## wurtzite AlP [P63mc]
PET-OMat-S (machine-learned potential) results
mean atomic volume: 20.9 A^3/atom

## Au5HCl4 [I4/mmm], at 4.5 GPa
PET-OMat-S+D3(BJ) (machine-learned potential) results
mean atomic volume: 20.6 A^3/atom

## InGaSb2 [P3m1], -2% biaxial strain in the (10-10) plane
DFT (LDA) results
mean atomic volume: 30.0 A^3/atom

## tetragonal barium molybdate
WC results
mean atomic volume: 16.3 A^3/atom
experimental value: volume = 16.67 Å³/atom (298 K, diffraction)

## ordered GeTe₀.₂₅Se₀.₇₅ [R3m]
PET-MAD-S 1.6 (machine-learned potential) results
remark: doubtful: it relaxed to a cell whose proportions differ from the given one's by over 8%
mean atomic volume: 25.3 A^3/atom

## TiVGa₅ [Pmc2₁], biaxial ε∥ = -1%, (010) plane
DFT-r2SCAN results
mean atomic volume: 15.5 A^3/atom

## Zn2Ge [Fd-3m]
PET-OMat-S (machine-learned potential) results
mean atomic volume: 17.2 A^3/atom

## Zr2GeSiO8 [R3m], at 3 GPa
rigid-ion Morse (force field) results
mean atomic volume: 24.8 A^3/atom

## TlTaO4 [Cmc21], +1.6% biaxial strain in the (001) plane
DFT-PBE results
mean atomic volume: 14.6 A^3/atom

## ordered Hf₀.₅Zr₀.₅Si [P2₁/c], uniaxial [001] strain of -3%
PET-MAD-S 1.6 (machine-learned potential) results
mean atomic volume: 17.1 A^3/atom

## cobalt pentlandite (Co₉S₈), biaxial ε∥ = -2%, (001) plane
PET-OMAD-S (machine-learned potential) results
mean atomic volume: 12.9 A^3/atom
experimental value: unstrained Co9S8 (Fm-3m): volume = 14.39 Å³/atom (diffraction)

## Ta3Nb3CN5 [Cm], -0.8% biaxial strain in the (001) plane
DFT-PBEsol results
mean atomic volume: 10.4 A^3/atom

## Cs₂CuInI₆ [Fm-3m], at p = 1 GPa
DFT-r2SCAN results
mean atomic volume: 38.3 A^3/atom

## BaCo₂Mn₂O₈ [C2/m]
PBE+U results
mean atomic volume: 10.6 A^3/atom

## NaBiS2 [R-3m]
DFT-PBE results
mean atomic volume: 24.4 A^3/atom

## stannite Cu2ZnSiTe4 [I-42m]
DFT-r2SCAN results
mean atomic volume: 26.6 A^3/atom